Computed values

Crystal, Symmetry, System, measured, Functional, Remark, Result
HfTi4N5, "I4/mmm, no. 139", (110)-oriented surface, -, r2SCAN, -, vacuum work function 2.52 eV
BaPd(TeO3)2, "C2/m, no. 12", -, -, r2SCANh, -, total magnetic moment per atom 0.00 μ_B/atom
TiIn31P32, "P-43m, no. 215", -, -, r2SCAN+rVV10, -, V/N 25.4 A^3/atom
Co4Sc3Cr2V3O16, "P2, no. 3", (102)-oriented surface, -, r2SCAN, -, surface energy σ 1.59 J/m²
La3Co4Si2B2Br, "I-4m2, no. 119", spin polarization neglected, -, r2SCAN, -, V/N 18.0 A^3/atom
Al2Te2Se, "Cmc2_1, no. 36", -, -, r2SCAN+rVV10, -, V/N 29.6 A^3/atom
BN, F-43m, -, "band gap = 6.4 eV (zincblende, 300 K)", HSE06, -, calculated band gap 5.81 eV
NiGe(OH)6, "P2_1, no. 4", -, -, r2SCAN+U, -, V/N 7.2 A^3/atom
CuV2O6, "Pbam, no. 55", -, "CuV2O6 (triclinic, P-1): ordered moment = 0.7 μB (for Cu, 0 K, powder neutron diffraction with NMR extrapolation)", HSE06, the magnetic order is undecided, largest site-resolved magnetic moment 0.76 μB; spontaneous magnetization 0.09 T
Ba4Y2O5, "P4/mmm, no. 123", -, -, r2SCAN+rVV10, -, V/N 27.2 A^3/atom
MgSnP2, "Pna2_1, no. 33", (120)-oriented surface, -, r2SCAN, -, surface energy σ 0.72 J/m²
YbPd2Sn, "Fm-3m, no. 225", -, volume = 17.60 Å³/atom (diffraction), r2SCAN, -, V/N 18.9 A^3/atom
La3AsSe3, R3c, -, -, r2SCAN, -, G-modulus 36 GPa; Young's modulus 91 GPa
LiLa3SnTe3, "Cc, no. 9", -, -, r2SCAN+rVV10, -, total magnetic moment per atom 0.00 μ_B/atom
HgZn2Si3As6, "I2_12_12_1, no. 24", -, -, r2SCAN, -, V/N 22.3 A^3/atom
CsTh2Te3, "P-3m1, no. 164", -, -, PBEsol, -, bulk modulus B 42 GPa
Rb2K4Mg3Si3Te6Se6, "C2, no. 5", -, -, HSE06, -, "calculated smallest direct band-gap energy E_g,dir 2.92 eV; calculated electronic band gap E_g with SOC included 2.71 eV"
CdGa32Al3N36, P3m1, "neutral N vacancy, N-rich", -, r2SCAN, -, formation energy E_f 0.31 eV
ZnZr4Sn3Te4, "P-42m, no. 111", -, -, r2SCAN, -, ρ_calc 7.56 g/cm^3; ΔE vs. competing phases 17 meV/atom; E_coh per atom 4.33 eV atom⁻¹; electronic DOS g(E_F) 0.30 per eV per atom
Li4WO5, "C2/c, no. 15", -, -, r2SCAN, -, total magnetic moment per atom 0.00 μ_B/atom
ZnThSe3, "Cmcm, no. 63", -, -, HSE06, -, "calculated smallest direct band-gap energy E_g,dir 1.50 eV; calculated electronic band gap E_g with SOC included 1.39 eV"
BaPbHf2O6, "R3, no. 146", (02-21)-oriented surface, -, r2SCAN, -, surface energy σ 1.28 J/m²
Cs2Zr4O9, "R-3m, no. 166", -, -, r2SCAN+rVV10, -, V/N 17.8 A^3/atom
Bi2S, "P-3m1, no. 164", -, -, r2SCAN+rVV10, -, ρ_calc 8.27 g/cm^3; ΔE vs. competing phases 49 meV/atom; E_coh per atom 2.93 eV atom⁻¹; electronic DOS g(E_F) 0.11 per eV per atom